Computed values

orthorhombic ZnAgPS4 [Pna2_1, #33] by r²SCAN → volume per atom 20.9 Å³/atom; vs expt.: volume 20.59 Å³/atom (diffraction)
rhombohedral arsenic telluride by r2SCAN+rVV10 → volume per atom 28.5 Å³/atom; vs expt.: As2Te3 (C2/m): volume 28.25 Å³/atom (diffraction)
KBaPO4 [Pnma] by r²SCAN → volume per atom 15.6 Å³/atom; vs expt.: volume 15.55 Å³/atom (diffraction)
rock-salt barium telluride by r²SCAN → volume per atom 44.0 Å³/atom; vs expt.: volume 42.62 Å³/atom (diffraction)
cubic aluminum antimonide [F-43m, #216] by HSEsol → volume per atom 28.8 Å³/atom; vs expt.: volume 28.86 Å³/atom (diffraction)
Rb2BaPt2(CN)8 [P4/mmm] by r²SCAN → volume per atom 20.3 Å³/atom; vs expt.: volume 20.13 Å³/atom (298 K, diffraction)
Zn3Al2SeS5 [R3] by r2SCAN+rVV10 → volume per atom 20.9 Å³/atom
cubic HfSb [P2_13, #198] by r²SCAN → volume per atom 22.1 Å³/atom
Pd3Bi2 [Cmcm] by r²SCAN → volume per atom 20.9 Å³/atom
tetragonal Al2SiTe [I-42d, #122] by r²SCAN → volume per atom 26.4 Å³/atom
tetragonal VMnLiF6 [P4_2nm, #102] by HSE06 → volume per atom 11.8 Å³/atom; vs expt.: volume 11.72 Å³/atom (293 K, diffraction)
orthorhombic ZnCo2Y2 [Immm, #71] by r²SCAN → volume per atom 18.6 Å³/atom
hexagonal germanium disulfide [P6_3mc, #186] by optB86b-vdW → volume per atom 19.8 Å³/atom; vs expt.: GeS2 (I-42d): volume 22.88 Å³/atom (diffraction)
Sc2TeS2 [Immm] by r²SCAN → volume per atom 25.2 Å³/atom
Rh2InAs [P21/c] by r2SCAN+rVV10 → volume per atom 16.8 Å³/atom
orthorhombic CdMg2Se3 [Cmc2_1, #36] by r²SCAN → volume per atom 27.1 Å³/atom
rock-salt lanthanum nitride by r2SCAN+rVV10 → volume per atom 18.5 Å³/atom; vs expt.: volume 18.50 Å³/atom (diffraction)
rhombohedral CsTe2O6 [R-3m, #166] by r²SCAN → volume per atom 15.7 Å³/atom; vs expt.: volume 15.55 Å³/atom (298 K, diffraction)
rhombohedral BiIn2Te [R-3m, #166] by r2SCAN+rVV10 → volume per atom 29.8 Å³/atom
monoclinic GaIn2Cu3Te6 [C2, #5] by HSE06 → volume per atom 29.6 Å³/atom
hexagonal Sn3SrO4 [P-62c, #190] by HSE06 → volume per atom 18.2 Å³/atom
hexagonal DyCsS2 [P6_3/mmc, #194] by r2SCAN+rVV10 → volume per atom 28.5 Å³/atom
orthorhombic IrFeO4 [Cmmm, #65] by r²SCAN → volume per atom 10.5 Å³/atom
monoclinic TaRuSr2O6 [C2/m, #12] by r²SCAN → volume per atom 12.6 Å³/atom
orthorhombic Cd3CaO4 [Cmmm, #65] by r2SCANh → volume per atom 13.1 Å³/atom
cubic Al2Pd [Fm-3m, #225] by r²SCAN → volume per atom 17.1 Å³/atom
hexagonal InFeO3 by r2SCAN+U → volume per atom 11.8 Å³/atom; vs expt.: volume 11.67 Å³/atom (296 K, diffraction)
cubic Hf3PSe3 [I4_132, #214] by r2SCAN+rVV10 → volume per atom 20.9 Å³/atom
Ni3(AsO4)2 [Cmce] by r2SCAN+U → volume per atom 10.5 Å³/atom; vs expt.: volume 10.51 Å³/atom (diffraction)
hexagonal Sr5Si7 [P-62m, #189] by r2SCAN+rVV10 → volume per atom 25.2 Å³/atom
tetragonal NbSr2O4 [I4/mmm, #139] by r2SCAN+rVV10 → volume per atom 14.5 Å³/atom
monoclinic In2Zn3Te6 [C2, #5] by r2SCAN+rVV10 → volume per atom 31.6 Å³/atom